## Ir3Th (Pm-3m)
r²SCAN results
mean atomic volume: 17.6 Å^3/atom

## CsCl-type MgEr
r²SCAN results
mean atomic volume: 26.6 Å^3/atom
expt.: volume = 26.54 Å³/atom (diffraction)

## HgNaAs (P63/mmc)
r2SCAN+rVV10 results
mean atomic volume: 24.1 Å^3/atom

## Na5SbF4 (P-3m1)
r2SCAN+rVV10 results
mean atomic volume: 14.7 Å^3/atom

## Zr2N2ICl (Pmmn)
r2SCAN+rVV10 results
mean atomic volume: 21.9 Å^3/atom

## BaSi3 (P63/mmc)
r²SCAN results
mean atomic volume: 23.4 Å^3/atom

## NOClF4 (I4cm)
r2SCAN+D4 results
mean atomic volume: 14.0 Å^3/atom

## Ba2AsBr (R-3m)
r2SCAN+rVV10 results
mean atomic volume: 38.0 Å^3/atom

## BeSO4 (I-4)
r²SCAN results
mean atomic volume: 11.6 Å^3/atom
expt.: volume = 11.59 Å³/atom (diffraction)

## Pt3Ge (I4/mcm)
r²SCAN results
mean atomic volume: 15.3 Å^3/atom

## Ga2ZnP4 (C2221)
r²SCAN results
mean atomic volume: 20.5 Å^3/atom

## CaMg2NiIn2 (Cmcm)
r²SCAN results
mean atomic volume: 22.4 Å^3/atom

## BaRa3 (Pm-3m)
GGA-PBEsol results
mean atomic volume: 63.1 Å^3/atom

## Cd2WS4Cl2 (C222)
r2SCAN+rVV10 results
mean atomic volume: 27.0 Å^3/atom

## Bi4Sr3I2 (I4/mmm)
r2SCAN+rVV10 results
mean atomic volume: 36.0 Å^3/atom

## MoTeO5 (P21), nonmagnetic calculation
r2SCAN+rVV10 results
mean atomic volume: 14.6 Å^3/atom

## sodium trioxovanadate(V) (Cm)
r²SCAN results
mean atomic volume: 11.6 Å^3/atom
expt.: NaVO3 (Cc): volume = 13.74 Å³/atom (diffraction)

## BST50 (Pmm2)
r2SCAN+rVV10 results
mean atomic volume: 12.3 Å^3/atom

## bismuth orthovanadate (Cmcm)
GGA-PBE results
mean atomic volume: 16.7 Å^3/atom
expt.: BiVO4 (Pbcn): volume = 13.46 Å³/atom (diffraction)

## InHgNb3Ti3 (R3)
GGA-PBEsol results
mean atomic volume: 17.6 Å^3/atom

## CdCs4C16 (P-3m1)
r²SCAN results
mean atomic volume: 24.7 Å^3/atom

## K2NbO4H (Cm)
r²SCAN results
mean atomic volume: 13.5 Å^3/atom

## InCu2Hf2 (P4/mbm)
r²SCAN results
mean atomic volume: 17.5 Å^3/atom

## Ga3Ni2Li (P6/mmm)
r²SCAN results
mean atomic volume: 14.9 Å^3/atom

## Ta2O3BrCl3 (Cm)
r2SCAN+D4 results
mean atomic volume: 22.9 Å^3/atom

## Zn4CuPS3 (P3m1)
r²SCAN results
mean atomic volume: 18.6 Å^3/atom

## ZnTa2O6 (P42/mnm)
r²SCAN results
mean atomic volume: 11.5 Å^3/atom
expt.: ZnTa2O6 (Pbcn): volume = 11.32 Å³/atom (diffraction)

## Nb2CN (R-3m)
r²SCAN results
mean atomic volume: 11.1 Å^3/atom

## ZnPt2Ni (P4/mmm)
r²SCAN results
mean atomic volume: 13.6 Å^3/atom

## PtB2S4 (I4/m)
r²SCAN results
mean atomic volume: 16.6 Å^3/atom

## Ga3SbSe2Br2 (Imm2)
r2SCAN+rVV10 results
mean atomic volume: 28.5 Å^3/atom

## Ti2Zr (P6/mmm)
r²SCAN results
mean atomic volume: 19.6 Å^3/atom